DFT results

At the LAK level, cubic Ni2AgSn in F-43m (remark: doubtful: it includes the strain energy of another functional's geometry) shows an E_f of 0.3 eV/atom.

At the HSE06+D3(BJ) level, triclinic C36H22Br3N10 in P-1 (0.5 GPa) (remark: doubtful: the run may have ended in a false, metastable or unconverged electronic or spin state) shows a max. atomic spin moment ms of 0.000 μB.

According to GGA-PBEsol, PtCu5 in P2/m has a lowest q = 0 optical phonon frequency ν_opt (minus sign if imaginary) of 76.84 1/cm.

According to GGA-PBEsol, cubic W3Pt in Pm-3n (same cell size and shape as V3Pt) has an aggregate compressional wave velocity VP of 5.945 km s⁻¹, a vt (polycrystal) of 2.779 km s⁻¹ and a Debye temperature derived from elastic moduli of 391.8 K.

According to PET-OMat-S (machine-learned potential), rhombohedral AuCuBr6 in R-3 ((0001) in-plane biaxial strain of -3%) has a ΔE vs. the undeformed cell of 2.648 meV/atom and an average in-plane stress (tensile positive) of -0.520 GPa.

According to LDA, C6H8N2O2 in P21/c (at 3 GPa) has a calculated min. direct gap of 2.125 eV.

At the GGA-PBEsol level, tetragonal ScMnCu2 in P4/mmm shows a bulk modulus B0 of 110 GPa.

According to r²SCAN, orthorhombic TaVMo in Imma (shear strain of +3.6% between the [010] and [001] directions) has a calculated bandgap of 0.0 eV.

At the PET-OMat-S+D3(BJ) (machine-learned potential) level, hexagonal Li6AsBi in P-6m2 shows an E_f of -0.6 eV/atom.

According to rev-vdW-DF2, orthorhombic titanium diselenide in Pnma has a V/N of 22 A^3/atom. When TiSe2 (P-3m1) is measured, the volume is 21.80 Å³/atom (diffraction).

According to r²SCAN+D3(BJ), AuS2Cl in C2221 has a calculated min. direct gap of 1.177 eV.

According to PET-OMat-S (machine-learned potential), trigonal InYAl2N4 in P3m1 has a V/N of 14 A^3/atom.

At the GGA-PBEsol level, orthorhombic cupric oxide in Cmce (uniaxially strained by +1% along [100]) shows a density of electronic states g(E) within roughly 0.2 eV on either side of the Fermi level of 0.775 states/eV per atom, a ΔE vs. the undeformed cell of 0.726 meV/atom and a σ (uniaxial, tension positive) of 1.949 GPa.

According to TM, Cd3Mg2Se4Te in Imm2 has a V/N of 28 A^3/atom.

At the LDA level, monoclinic C4H5ClN2O4 in P21/c (3 GPa) shows a CBM effective mass of 2.87 m0.

According to GGA-PBEsol, CoNiCu in P3m1 (at 8 GPa) has a dilatation ΔV/V of -3.509 %.